Computed values

LDA run on SbAs₃Te₆ (P2₁/m, no. 11) finished: theoretical smallest direct gap = 0.447 eV
HSE run on Mg₂SnCdSe₄ (C2/m, no. 12), using the Mg₂SnZnSe₄ cell parameters finished: theoretical smallest direct gap = 2.200 eV
DD-r²SCANH run on Ba₃SrO₄ (Amm2, no. 38) finished: theoretical smallest direct gap = 4.422 eV
LAK run on GeHfO3 (P4mm) finished: theoretical smallest direct gap = 2.869 eV
PBEsol+D3(BJ) run on C₈H₁₀ClN₃O (P1̄, no. 2), pressure: 1.5 GPa finished: theoretical smallest direct gap = 2.712 eV
GW (G₀W₀@r²SCAN) run on Li₈SnGeO₈ (Amm2, no. 38), [010]–[001] shear strain: +1.5% finished: theoretical smallest direct gap = 5.995 eV, median energy of the optical transitions = 12.70 eV
MN12-SX run on C₁₂H₂₄N₂Te₂ (P1̄, no. 2) finished: theoretical smallest direct gap = 1.736 eV
GGA-PBEsol run on B₄BiAsSb₂ (Amm2, no. 38) finished: theoretical smallest direct gap = 0.426 eV
HSE06+D3(BJ) run on C₂₈H₁₈N₂O₂ (P2₁/c, no. 14), pressure: 1.5 GPa finished: theoretical smallest direct gap = 0.925 eV; vs lab value: C28H18N2O2 (P21/c): optical gap = 1.7 eV (film, UV-vis absorption edge)
PBEsol0 run on La₂ScGaO₆ (C2/m, no. 12), using the La₂ScAlO₆ cell parameters finished: theoretical smallest direct gap = 6.474 eV
HSE run on LaMoN₃ (P2₁/m, no. 11), (001) in-plane biaxial strain of -1% finished: theoretical smallest direct gap = 2.333 eV
HSE run on Mg₆Te₅Se (C2/m, no. 12), uniaxially strained by -1.2% along [010] finished: theoretical smallest direct gap = 1.230 eV, hole mass (harmonic mean over directions) = 0.359 m_e, energy relative to the unstrained cell = 1.009 meV/atom, uniaxial stress, positive in tension = -1.060 GPa
optB88-vdW run on Ge₄SnSTe₄ (R3̄m, no. 166), pressure: 0.5 GPa (remark: doubtful: the gap is so narrow that the bands may be crossed or inverted) finished: theoretical smallest direct gap = 0.037 eV
HSE run on KAgO2 (Pmmm) finished: theoretical smallest direct gap = 2.844 eV, hole mass (harmonic mean over directions) = 1.665 m_e
GGA-PBEsol run on MgLa₂O₄ (Cmce, no. 64) finished: theoretical smallest direct gap = 3.300 eV
PBE0-1/3 run on Ti2RuNiBi2 (I-42d) finished: theoretical smallest direct gap = 1.808 eV